Sn2GeSiO8 (I-4) | MACE-MPA-0 (machine-learned potential) | volume: 10.4 Å³ per atom
Cs3RhF6 (C2/m), +2% [010] uniaxial strain, lateral dimensions fixed | B3PW91 | calculated band gap: 4.76 eV
LaInS2 (R-3m), -3% biaxial strain in the (0001) plane | GW (G0W0@PBEsol) | calculated smallest direct gap: 2.603 eV
Zr4TiCrN6 (C2/m) | HSE | net moment: 0.18 μB per atom
CsVAs2O7 (C2), +1.5% (010) biaxial strain | r²SCAN | longest distance from V to its first shell of neighbours: 2.138 Å | strain normal to the (010) plane: -1.061 %
CsY2TlTe4 (P-6m2), +2.4% biaxial strain in the (0001) plane, other dimensions held | HSE | calculated smallest direct gap: 2.651 eV | hole mass (harmonic mean over directions): 0.656 m_e | energy relative to the unstrained cell: 8.683 meV/atom | mean in-plane stress, positive in tension: 1.518 GPa
Co4RhNiAl6 (Imm2), uniaxially strained by +1% along [001] | HSE12s | density of states within about 0.4 eV of the Fermi level: 0.284 states/eV per atom | spin polarisation near the Fermi level: -20.33 % | largest spin moment on one atom: 1.638 μB
RhNiAgIn3 (Amm2) | MACE-MPA-0 (machine-learned potential) | lowest optical phonon at the zone centre (negative if imaginary): 19.06 cm⁻¹
Rb2AgNbO4 (I-42m) | GGA-PBEsol | mean electron mass: 0.58 electron masses
Ru3Pt2NiAl2 (P4/mmm) | PET-OMat-S (machine-learned potential) | bulk modulus: 218 GPa
TiMnIr6 (P-6m2) | SevenNet-0 (machine-learned potential) | elastic constant C44: 49.92 GPa | Poisson's ratio (Hill average): 0.397 | longitudinal speed of sound in a polycrystal: 4.308 km/s | transverse speed of sound in a polycrystal: 1.779 km/s | elastic Debye temperature: 247.1 K
Ag2SiSe3 (Cc) | TASK | mean electron mass: 0.19 electron masses
AgNi3Au3In3 (P3m1) | vdW-DF-C09 | density of states within about 0.2 eV of the Fermi level: 0.497 states/eV per atom
C2H6Br5SeTa (Cmc21) | RS-DDH | calculated smallest direct gap: 3.826 eV
Co3Pt5 (Cmmm), spins antiparallel between neighbouring (100) planes | r²SCAN | density of states within about 0.4 eV of the Fermi level: 0.776 states/eV per atom | largest spin moment on one atom: 2.280 μB
carbon bisulfide (P4_2/mnm) | optB88-vdW | bulk modulus: 7 GPa
ditantalum carbide (Pnma) | GGA-PBEsol | density of states within about 0.4 eV of the Fermi level: 0.263 states/eV per atom
AgIn2AsSe2 (I-4m2) | HSE | calculated band gap: 0.57 eV
C18H16N2O4 (P-1), 1.5 GPa | r2SCAN+D3(BJ)-ATM | volume: 8.6 Å³ per atom [measured: C18H16N2O4 (P-1) at ambient pressure: volume = 9.92 Å³/atom (293 K, diffraction)]
Cr4Mo3 (C2/m), +2.25% (001) biaxial strain | AM05 | density of states within about 0.2 eV of the Fermi level: 0.807 states/eV per atom
cadmium metatitanate (Pna2_1), -2.25% (010) biaxial strain | GGA-PBEsol | lattice constant a: 5.295 Å | lattice constant b: 5.391 Å | lattice constant c: 7.478 Å | density: 6.480 g/cm³ | mean distance to the nearest neighbour: 1.993 Å | shortest distance from Ti to its first shell of neighbours: 1.927 Å [measured: CdTiO3 (Pna21): a = 5.417, b = 5.348, c = 7.615 Å (diffraction, on the paper's own axes); unstrained CdTiO3 (orthorhombic, Pnma): density = 6.5 g/cm³ (298 K)]
Cd6Au (R-3) | HSE12s (remark: without LO-TO splitting) | top optical phonon: 133 cm⁻¹
TaW3SSe7 (P3m1) | r2SCAN+D3(BJ) | calculated band gap: 0.00 eV
Mn2Co3NiAu2N (Fmm2), -0.75% biaxial strain in the (001) plane | GGA-PBEsol | density of states within about 0.2 eV of the Fermi level: 0.703 states/eV per atom | spin polarisation near the Fermi level: -24.20 % | largest spin moment on one atom: 2.679 μB | energy relative to the unstrained cell: 1.242 meV/atom | mean in-plane stress, positive in tension: -2.341 GPa